DFT results

When TaZnAl (Amm2) is calculated with r2SCAN, the shear modulus of elasticity is 118 GPa and the elastic modulus is 287 GPa.

We ran r2SCAN on tetragonal Zn2SiTe4 (I-42m) and found that its magnetic moment is 0.00 μB per atom.

We ran r2SCAN on cubic Zr3Ag (Pm-3m) and found that its ΔEf is 0.07 eV atom⁻¹.

When Y2Be2GeO7 (P-421m) is calculated with r2SCAN, the average volume per atom is 10.9 Å³ per atom. Measurements on Y2Be2GeO7 (P-421m) find a volume of 10.94 Å³/atom (diffraction).

When orthorhombic ordered InAs0.25P0.75 (Amm2) is calculated with r2SCAN, the λ (r2SCAN, electron doping of 0.1 e/atom) is 0.64, the r2SCAN logarithmically averaged phonon energy ħω_log with 0.1 added electrons per atom is 8.1 meV, the r2SCAN-based critical temperature for superconductivity in anisotropic theory under n-type doping of 0.1 electrons per atom is 2.3 K and the r2SCAN-calculated critical temperature for superconductivity at an electron doping level of 0.1 per atom is 2.2 K.

When orthorhombic Bi2SeS2 (Pnma) is calculated with r2SCAN+rVV10, the magnetic moment is 0.00 μB per atom.

When hexagonal Sr3AlN3 (P63/m) is calculated with HSE06, the highest principal lattice thermal conductivity at room temperature from the Peierls–Boltzmann equation with the HSE06 hybrid functional is 6.58 W m⁻¹ K⁻¹.

We ran the Bethe-Salpeter equation for an X-ray absorption spectrum (on r2SCAN's bands) on orthorhombic Nd3TaO7 (Cmcm) and found that its BSE-calculated cross-section σ at the first peak of the oxygen K-edge NEXAFS spectrum is 1.38 Mb.

We ran r2SCAN on orthorhombic Co7Ge (Pmm2) and found that its D_calc is 9.15 g/cm^3, its signed distance to the hull of all other phases (positive above) is 54 meV per atom, its cohesive energy per atom is 4.59 eV atom⁻¹ and its density of states at the Fermi energy is 0.66 per eV per atom.

When BaHgO2 (R-3m) is calculated with a fit to the RPA's screening (on r2SCAN's bands), the inverse range of the dielectric screening is 1.25 Å⁻¹.

When AgCl2 (C2/m) is calculated with r2SCAN+rVV10, the D_calc is 4.14 g/cm^3, the signed distance to the hull of all other phases (positive above) is 7 meV per atom and the cohesive energy per atom is 2.50 eV atom⁻¹.

We ran r2SCAN on SrSmAlO4 (I4mm) (remark: 4f moments left out) and found that its magnetic moment is 0.00 μB per atom.

When Ba3In4O9 (R32) is calculated with r2SCAN's bands fitted to HSE06's (with spin-orbit coupling), the HSE06+SOC band gap of the bands used is 3.14 eV.

When orthorhombic Y3SiN (Cmcm) is calculated with r2SCAN, the highest magnetic moment on any atom is 0.12 μB, the saturation magnetization is 0.00 T and the absolute DOS spin polarization at EF is 0.00 %.

When chalcopyrite AGSe is calculated with r2SCAN with the gap of HSE06, with independent particles, the highest principal refractive index n_max (1310 nm) is 2.75.

When monoclinic Ho4BBr5 (C2/m) is calculated with r2SCAN+rVV10, the ΔEf is -1.64 eV atom⁻¹.

When monoclinic CaGd2Te4 (C2/m) (temperature: 300) is calculated with r2SCAN+rVV10, the four-phonon contribution to the total scattering rate of heat-carrying phonons at room temperature (BTE, r2SCAN) is 7.0 % and the phonon mean-free-path at a normalised accumulated thermal conductivity of 0.5 at room temperature (Peierls–Boltzmann equation, r²SCAN) is 35.2 nm.

When orthorhombic NbSe5 (Cmcm) is calculated with r2SCAN, for the best-conducting or the mean polarisation (remark: above a zero of ε1 at 2.07 eV that is too damped to count), the lowest plasmon resonance energy (max-conductivity or avg. polarization) is 7.55 eV.

When the (321) surface of Tb (Im-3m) is calculated with r2SCAN (remark: perhaps lowered by a distortion), the surface energy σ is 0.82 J m⁻².

We ran r2SCANh on orthorhombic barium metaniobate (Pmma) (remark: without LO-TO splitting) and found that its highest-frequency Γ mode without LO–TO splitting is 856 cm⁻¹.

When MgNb2O6 (Pbcn) is calculated with Boltzmann equation in r2SCAN, the coherence fraction κC/(κP + κC) at room temperature from r2SCAN BTE calculations is 10.22 %, the anisotropy factor κ_lat(max)/κ_lat(min) at room temperature from the BTE with the r2SCAN meta-GGA is 1.65, the κ_lat along the lowest-conductivity axis (T = 300 K, r²SCAN) is 4.95 W m⁻¹ K⁻¹, the mean ratio of phonon line width to phonon frequency at room temperature (DFT-BTE, r2SCAN) is 1.66 % and the directionally averaged lattice thermal conductivity κL at room temperature from the r2SCAN phonon BTE is 6.12 W m⁻¹ K⁻¹.

We ran r2SCAN+rVV10 on trigonal Nd3Bi2Se(10-12) (P-3m1) and found that its electron work function is 3.34 eV.

When indium vanadate-III is calculated with r2SCANh, the average volume per atom is 13.4 Å³ per atom. Experimentally, it has a volume of 13.53 Å³/atom (diffraction).

We ran r2SCAN on the (101) surface of gamma-TiCu (P4/nmm) and found that its surface energy σ is 2.30 J m⁻².